Computed values

Calculations on rhombohedral Al2 N1 P1 [No. 160] (at 8 GPa) with r2SCAN yield a cell length a of 3.383 Å, a c-axis lattice parameter of 17.10 Å, a ρ of 2.908 g cm⁻³, an average distance from each atom to its closest neighbor of 1.992 Å, a shortest P–neighbor distance in the first coordination shell of 2.210 Å and a maximum first-shell bond length around phosphorus of 2.292 Å.
Calculations on Sn2Ge2Si3 [R3m] (+0.8% biaxial strain in the (0001) plane) with PBEsol yield an E_strained − E_unstrained of 1.189 meV/atom and a ⟨σ_∥⟩ (tension positive) of 1.070 GPa.
With MN15, we obtain for rhombohedral As1 Hg1 In1 Se1 [No. 160] a calculated band gap of 1.0 eV.
Calculations on 2H-WTe2 [No. 194] (+0.75% [11-20] uniaxial strain) with HLE17 (remark: doubtful) yield a threshold energy for strong absorption (10 per micrometer) of 1.235 eV.
Calculations on monoclinic Cr1 S2 Sb1 [No. 12] with PBEsol (remark: doubtful: it relaxed to a cell whose proportions differ from the given one's by over 8%) yield a bulk modulus B_0 of 79 GPa.
Calculations on PbHg2SSe2 [P3m1] with vdW-DF-cx yield an atomic volume of 24 Å³/atom.
With PBEsol, we obtain for LaLuO3 [P3m1] an atomic volume of 14 Å³/atom.
Calculations on orthorhombic As1 P3 Sc2 Zr6 [No. 38] with PET-OMAD-S (machine-learned potential) yield an atomic volume of 18 Å³/atom.
With PBEsol, we obtain for monoclinic S4 W1 Zr1 [No. 10] (remark: doubtful: it includes the strain energy of another functional's geometry) a ΔH_f of -1.0 eV per atom.
With MACE-MPA-0 (machine-learned potential), we obtain for HfV3SiC2 [Cmcm] a bulk modulus B_0 of 215 GPa.
Calculations on VMo2TaSe8 [P3m1] (-1.5% uniaxial strain along [11-20]) with HSE06 yield a calculated band gap of 0.0 eV.
With SevenNet-l3i5+D3(BJ) (machine-learned potential), we obtain for Si2N2O [Cmc21] an atomic volume of 12 Å³/atom. When it is measured, the volume is 11.70 Å³/atom (diffraction).
Calculations on tetragonal Al1 Mn1 Sn1 [No. 129] (uudd state) with LDA yield a highest spin magnetic moment among all atomic sites of 1.610 μ_B and an energy relative to the ferromagnetically initialized state of 48.61 meV per Mn atom.
With HSE06, we obtain for tetragonal Ge1 Nb1 Ta1 [No. 139] a ΔH_f of -0.4 eV per atom.
Calculations on monoclinic Al1 Cu21 Ir2 [No. 10] with PBEsol yield a DOS within ~0.4 eV of E_F of 0.376 states/eV per atom.
Calculations on orthorhombic In4 N1 P2 Sb1 [No. 25] with HSE06 yield a DOS within ~0.2 eV of E_F of 0.069 states/eV per atom.
With PBEsol, we obtain for RuPt [P4/mmm] a DOS within ~0.2 eV of E_F of 1.333 states/eV per atom and a Fermi velocity averaged over the Fermi surface of 4.859 10⁵ m/s.
Calculations on monoclinic O7 Pb1 Si2 Zr1 [No. 5] with optB86b-vdW (remark: doubtful: it includes the strain energy of another functional's geometry) yield a ΔH_f of -2.9 eV per atom.
Calculations on hexagonal Cu2 Ni7 [No. 189] with MACE-MPA-0 (machine-learned potential) yield a ΔH_f of 0.1 eV per atom.
Calculations on rhombohedral Al4 Pt2 V1 [No. 166] (+3% [1-100] uniaxial strain) with PBEsol+DMFT (remark: not the ground state) yield a largest local d moment surviving at long times in the paramagnet of 2.505 μ_B and a max. instantaneous d moment of 2.915 μ_B.
Calculations on rhombohedral Li1 O6 Sc1 Zr2 [No. 146] with evGW@r2SCAN yield a calculated band gap of 7.2 eV.
Calculations on rhombohedral Hf2 N5 Nb1 Ti2 [No. 166] with GAM (remark: doubtful: it includes the strain energy of another functional's geometry) yield a ΔH_f of -0.9 eV per atom.
With OFR2, we obtain for trigonal Ag1 Co3 Ir2 [No. 156] an atomic volume of 13 Å³/atom.
With BEEF-vdW, we obtain for trigonal Pd1 Pt2 Se6 [No. 162] a DOS within ~0.2 eV of E_F of 0.275 states/eV per atom.
With MACE-MPA-0 (machine-learned potential), we obtain for rhombohedral P2 Sc1 Ti1 [No. 166] a G_Hill of 94.66 GPa, an E_VRH of 225.8 GPa, a C11 of 230.5 GPa, a C12 of 46.09 GPa, a C13 of 78.95 GPa and a C33 of 235.9 GPa.
With HLE17, we obtain for triclinic As2 Cd1 Co1 Mg1 O8 [No. 1] (under biaxial strain of +1.6% in the (001) plane) a highest spin magnetic moment among all atomic sites of 2.667 μ_B.
Calculations on rhombohedral Ge3 N8 Si3 [No. 146] (under biaxial strain of -1.5% in the (0001) plane) with PBEsol yield an atomic volume of 10 Å³/atom.
Calculations on rhombohedral Co3 Ru1 Ti1 W1 [No. 160] with RPA@r2SCAN (remark: doubtful: it includes the strain energy of another functional's geometry) yield a ΔH_f of 0.0 eV per atom.
Calculations on hexagonal Li1 Ta1 Te2 [No. 194] with PBEsol yield a ΔH_f of -0.6 eV per atom.
Calculations on WRu2Ni [P4/mmm] with LAK yield a calculated band gap of 0.0 eV.
With PBEsol, we obtain for cubic Al1 Ba2 Nb1 O6 [No. 225] a calculated band gap of 3.1 eV.
Calculations on rhombohedral Mg1 Pb2 S5 Sn2 [No. 160] with r2SCAN-L (remark: doubtful: it includes the strain energy of another functional's geometry) yield a ΔH_f of -0.7 eV per atom.